DFT results

Within SevenNet-l3i5 (machine-learned potential), Al3GaZn6O12 (Cm, no. 8) is found to have a K0 of 164 GPa.
Ge3Si3N8 (R3, no. 146) (+1.5% uniaxial strain along [0001]) was studied in RPBE, where its computed band gap equals 2.8 eV.
mercury(II) sulfate (F-43m, no. 216) (at 8 GPa) was studied in PBEsol, where its average electron effective mass equals 0.48 m0.
Within PBEsol, a 2D form of NiNb2S5 is found to have a vacuum work function of 5.7 eV.
Al2GaInO6 (R3, no. 146) (+1% biaxial strain in the (0001) plane, other dimensions held) was studied in PBE, where its average distance from each atom to its closest neighbor equals 1.940 Å, its minimum distance from Al to its nearest neighbors equals 1.901 Å and its longest Al–X distance (X = first-shell neighbor) equals 2.029 Å.
Within PET-OMat-S (machine-learned potential), InAlPSb (R3m) is found to have a mean atomic volume of 28 Å^3/atom.
Within MACE-MPA-0 (machine-learned potential), Ga3AlO6 (Cm, no. 8) is found to have a mean atomic volume of 11 Å^3/atom.
Within PBE, NiCoK2F6 (P4/mmm, no. 123) (remark: doubtful: a missing or small moment may come from starting with too little spin, or none) is found to have a mean atomic volume of 13 Å^3/atom.
rock-salt sodium fluoride (Fm-3m, no. 225) (-2% biaxial strain in the (001) plane) was studied in r2SCAN, where its D_calc equals 3.015 g cm⁻³, its average distance from each atom to its closest neighbor equals 2.240 Å, its minimum distance from Na to its nearest neighbors equals 2.240 Å, its longest Na–X distance (X = first-shell neighbor) equals 2.304 Å and its strain along the (001) plane normal equals 0.820 %. When unstrained NaF (cubic, Fm-3m) is measured, the density is 2.79 g/cm³ (single crystal, 298 K).
Within r2SCAN, YTlS2 (R-3m, no. 166) (on the lattice of TlBiS2) is found to have an average distance from each atom to its closest neighbor of 2.911 Å and an average distance from the Y site to its 6 nearest neighbors of 2.787 Å.
SnIn2CuO6 (P-6m2, no. 187) was studied in PBEsol, where its DOS within ~0.2 eV of EF equals 0.247 states/eV per atom, its spin polarisation in the vicinity of the Fermi level equals 66.06 % and its largest single-site spin moment (m_max) equals 0.546 Bohr magnetons.
PtRuMn6C2 (P4/mmm, no. 123) was studied in MACE-MPA-0 (machine-learned potential), where its heat of formation equals -0.1 eV/atom.
Mn2Tl2KF7 (I4/mmm, no. 139) was studied in r2SCAN, where its magnetic moment per atom equals 0.0 μ_B/atom.
Within PET-OMAD-S (machine-learned potential), TiWTa2Si4 (Pmm2, no. 25) is found to have a Voigt–Reuss–Hill shear modulus of 53.13 GPa, a Hill-averaged Young's modulus of 145.2 GPa, a ν (Hill average) of 0.367, a polycrystalline longitudinal sound velocity of 5.090 km/s, a speed of sound (shear waves, polycrystal) of 2.335 km/s and a θD from elastic constants of 317.4 K.
ZrPtS4 (P2/m) (-2% uniaxial strain along [010]) was studied in PBE+D3(BJ), where its average electron effective mass equals 0.42 m0.
Within MACE-MPA-0 (machine-learned potential), Cu3Ni (C2/m, no. 12) is found to have a mean atomic volume of 12 Å^3/atom.
Within PBEsol, CoRuTaTi (Pmmm, no. 47) is found to have a mean atomic volume of 14 Å^3/atom.
Within PBE, dicobalt silicate (I-42m, no. 121) is found to have a largest single-site spin moment (m_max) of 2.647 Bohr magnetons. Experimentally, Co2SiO4 (olivine, Pnma) has an ordered moment of 3.86 μB (single crystal, for Co, 2.5 K, Co1 site (0,0,0), total moment, single-crystal neutron diffraction).
Within LDA, PbSn (R-3m) (+3% biaxial strain in the (10-10) plane) is found to have a mean atomic volume of 27 Å^3/atom.
hexagonal perovskite barium vanadium trisulfide was studied in r2SCAN, where its magnetic moment per atom equals 0.2 μ_B/atom.
Within GFN1-xTB (tight binding), Ga4SbAs3 (P-43m, no. 215) is found to have a mean atomic volume of 25 Å^3/atom.
Within r2SCAN, WTi (Pm-3m, no. 221) (-1.2% uniaxial strain along [111]) is found to have a DOS within ~0.2 eV of EF of 1.598 states/eV per atom, an average Fermi velocity of 4.638 10⁵ m/s, an energy relative to the unstrained structure of 1.186 meV atom⁻¹ and an axial stress under uniaxial loading (tensile positive) of -1.761 GPa.
Within PBEsol, MgAg2 (Cmcm) (at 4 GPa) is found to have a longest Mg–X distance (X = first-shell neighbor) of 3.031 Å and a ΔV/V of -4.056 %.
Within PBEsol, Mo2WTaP4 (Amm2, no. 38) is found to have a mean atomic volume of 15 Å^3/atom.
Within PBE, HfZrCN (P-6m2) (-3% biaxial strain in the (0001) plane) is found to have a mean atomic volume of 12 Å^3/atom.
Within PET-OMat-S (machine-learned potential), SiGe (P-6m2, no. 187) (+2% uniaxial strain along [11-20], other dimensions held) (remark: without LO-TO splitting) is found to have a maximum zone-center phonon frequency (no LO-TO splitting) of 443 1/cm. In experiments on Si0.5Ge0.5 (diamond-type random alloy, Fd-3m), the highest zone-centre phonon is 490 cm⁻¹ (film, 300 K, Raman scattering).
Within LDA, a 2D form of Re2SeS3 is found to have a DOS within ~0.2 eV of EF of 0.237 states/eV per atom.
Pt2HfSe6 (P-3m1, no. 164) was studied in vdW-DF (remark: doubtful: it includes the strain energy of another functional's geometry), where its heat of formation equals -0.6 eV/atom.
Within rVV10, L11 CuPt (R-3m, no. 166) is found to have a mean atomic volume of 14 Å^3/atom.
TiHfSr2O6 (C2/m, no. 12) was studied in vdW-DF-C09, where its mean atomic volume equals 13 Å^3/atom.
Within HSE06@PBE, a 2D form of GaIn2S3 is found to have an E_vac − E_VBM of 6.7 eV.
Within PBE, Ag5Eu (P6/mmm, no. 191) (+1% biaxial strain in the (0001) plane, other dimensions held) (remark: doubtful) is found to have a DOS within ~0.2 eV of EF of 0.888 states/eV per atom and a spin polarisation in the vicinity of the Fermi level of 53.97 %.